First-principles data

At the PET-OMat-S (machine-learned potential) level, Zr$_{3}$SiB (No. 63) shows a heat of formation of -0.65 eV/atom.

At the DFT (r2SCAN) level, Hg$_{2}$SnGeAs$_{4}$ (No. 82) shows a density ρ of 6.863 g/cm3, a mean nearest-neighbour distance of 2.529 Å, an a of 6.062 Å, a lattice parameter c of 11.75 Å and a mean separation ⟨d⟩ between arsenic and its 4 closest neighbors of 2.601 Å.

According to optPBE-vdW, Ti$_{2}$Co$_{2}$SiGe (No. 11) (m/n superlattice, m = 2, n = 2) (remark: doubtful: it includes the strain energy of another functional's geometry) has a heat of formation of -0.67 eV/atom.

At the revTPSS level, LaBrClI (No. 6) (m/n superlattice, m = 3, n = 3) (remark: doubtful) shows an electron band mass of 3.18 m₀.

According to SevenNet-0 (machine-learned potential), Li$_{4}$CaPbP$_{2}$H$_{2}$ (No. 12) (m/n superlattice, m = 2, n = 2) has a Hill shear modulus of 22.68 GPa, a VRH Young's modulus of 57.61 GPa, a Poisson's ratio (Voigt–Reuss–Hill average) of 0.270, a polycrystalline longitudinal sound velocity of 4.494 km/s, a transverse wave speed c$_{T}$ in a polycrystalline solid of 2.523 km/s and a Debye temperature (elastic) of 333.1 K.

According to MACE-MPA-0 (machine-learned potential), HfZrB (No. 10) (m/n superlattice, m = 1, n = 1) has a mean atomic volume of 16.6 Å³/atom.

According to DFT (PBEsol), Li$_{2}$Nb$_{2}$FeRuPb$_{2}$ (No. 115) (m/n superlattice, m = 2, n = 2) has a directionally averaged hole effective mass (harmonic mean) of 0.811 m₀.

At the DFT (PBEsol) level, CrCoGa (I4mm) shows a mean atomic volume of 11.5 Å³/atom.

At the DFT (r2SCAN) level, CuAu-ordered copper indium sulfide (No. 115) shows a B$_{0}$ of 74 GPa. When CuInS2 (I-42d) is measured, the bulk modulus is 75 GPa.

According to PET-OMat-S (machine-learned potential), Fe$_{4}$RbKSe$_{4}$ (No. 129) (m/n superlattice, m = 2, n = 2) has a Hill shear modulus of 18.30 GPa, a VRH Young's modulus of 42.90 GPa, a Poisson's ratio (Voigt–Reuss–Hill average) of 0.172, a polycrystalline longitudinal sound velocity of 3.009 km/s, a transverse wave speed c$_{T}$ in a polycrystalline solid of 1.893 km/s and a Debye temperature (elastic) of 222.8 K.

At the MACE-MPA-0 (machine-learned potential) level, Ca$_{2}$SiGeO$_{6}$ (No. 166) (m/n superlattice, m = 2, n = 2) shows a Hill shear modulus of 136.4 GPa, a VRH Young's modulus of 326.3 GPa, a Poisson's ratio (Voigt–Reuss–Hill average) of 0.197, a polycrystalline longitudinal sound velocity of 8.887 km/s, a transverse wave speed c$_{T}$ in a polycrystalline solid of 5.461 km/s and a Debye temperature (elastic) of 831.3 K.

At the DFT (PBEsol) level, K2AlInSb2 (Cm) (1 + 1 superlattice) shows a heat of formation of -0.32 eV/atom.

At the hybrid DFT (HSE06) level, ScZr$_{3}$P$_{2}$ (No. 107) shows a heat of formation of -1.14 eV/atom.

According to WC, WMoRh$_{2}$ (No. 123) has a N(E) within ~0.4 eV of E$_{F}$ of 0.619 states/eV per atom.

At the HISS level, MnFeIr$_{4}$Co$_{2}$ (No. 47) (m/n superlattice, m = 1, n = 1) shows a calculated E$_{g}$ of 0.00 eV.

At the hybrid DFT (HSE06) level, SrCaGe2O6 (P4/mmm) (1 + 1 superlattice) shows a density ρ of 5.746 g/cm3, a mean nearest-neighbour distance of 2.036 Å, an a of 5.325 Å, a lattice parameter c of 3.760 Å, a mean separation ⟨d⟩ between calcium and its 12 closest neighbors of 2.649 Å and a mean separation ⟨d⟩ between strontium and its 12 closest neighbors of 2.674 Å.

At the LAK level, Hf$_{2}$Ni$_{3}$CuGa$_{2}$ (No. 156) shows a calculated E$_{g}$ of 0.00 eV.

At the GAM level, Sc$_{2}$InAlN$_{4}$ (No. 6) (remark: doubtful) shows a directionally averaged hole effective mass (harmonic mean) of 1.365 m₀.

According to MACE-MPA-0 (machine-learned potential), AgAuAl2 (P-1) (2 + 2 superlattice) has a mean atomic volume of 17.3 Å³/atom.

According to DFT (r2SCAN), HfMn$_{2}$AsP (No. 59) (m/n superlattice, m = 2, n = 2) has a mean separation ⟨d⟩ between arsenic and its 5 closest neighbors of 2.296 Å.

According to DFT (LDA), Cs2AgCuTe2 (P-6m2) (remark: doubtful: it includes the strain energy of another functional's geometry) has a heat of formation of -0.55 eV/atom.

According to DFT (PBEsol), CrRuFeGa (F-43m) has a heat of formation of -0.10 eV/atom.

At the MACE-MPA-0 (machine-learned potential) level, HfZrCu$_{2}$Ga$_{2}$ (No. 187) (m/n superlattice, m = 2, n = 2) shows a Hill shear modulus of 68.97 GPa, a VRH Young's modulus of 172.3 GPa, a Poisson's ratio (Voigt–Reuss–Hill average) of 0.249, a polycrystalline longitudinal sound velocity of 4.772 km/s, a transverse wave speed c$_{T}$ in a polycrystalline solid of 2.759 km/s and a Debye temperature (elastic) of 359.0 K.

According to DFT (LDA), L12 TiZn$_{3}$ (No. 221) (remark: doubtful: it includes the strain energy of another functional's geometry) has a heat of formation of -0.21 eV/atom.

At the DFT (r2SCAN) level, Ti$_{2}$Pt (No. 139) shows a density ρ of 10.15 g/cm3, a mean nearest-neighbour distance of 2.726 Å, an a of 3.148 Å, a lattice parameter c of 9.607 Å and a mean separation ⟨d⟩ between platinum and its 8 closest neighbors of 2.726 Å.

At the DFT (PBEsol) level, TbYCuInC (Pmmm) (3 + 3 superlattice) shows a net magnetization of 1.22 μB per atom.

According to PBEsol+DMFT, Ru$_{2}$CoNi$_{2}$Al$_{3}$ (No. 160) has a maximum PM-phase persistent d-shell moment of 1.670 μ_B, a maximum equal-time d-shell moment of 1.919 μ_B and a quasiparticle mass renormalization of 5.200.

At the DFT (r2SCAN) level, Sr$_{2}$CoGe (No. 160) shows an a of 4.148 Å, a lattice parameter c of 24.82 Å, a density ρ of 4.132 g/cm3, a mean nearest-neighbour distance of 2.788 Å and a mean separation ⟨d⟩ between strontium and its 6 closest neighbors of 3.182 Å.

According to rev-vdW-DF2, montroydite (HgO) (Pnma) has an onset energy of strong light absorption (abs. coeff. 10/μm) of 2.461 eV, a R at 589 nm of 23.84 %, an index of refraction n for 589 nm light of 2.882, an extinction coefficient k at 589 nm of 0.260, an index of refraction n for 193 nm light of 2.062 and an extinction coefficient k at 193 nm of 1.205. Experimentally, it has a refractive index of 2.37 (yellow).

According to PET-OMat-S (machine-learned potential), NaCl-type tin(II) telluride has a mean atomic volume of 32.8 Å³/atom. Experiment gives SnTe (Fm-3m) a volume of 31.55 Å³/atom (diffraction).

According to DFT (LDA), a two-dimensional crystal of VSe$_{2}$H (bilayer, 180° twist, Se on top of H) has an interlayer binding energy of the bilayer of 0.164 J m⁻².

At the hybrid DFT (HSE06) level, cubic antiperovskite Ca3GeO (Pm-3m) shows a mean atomic volume of 21.1 Å³/atom. Experimentally, it has a volume of 21.14 Å³/atom (diffraction).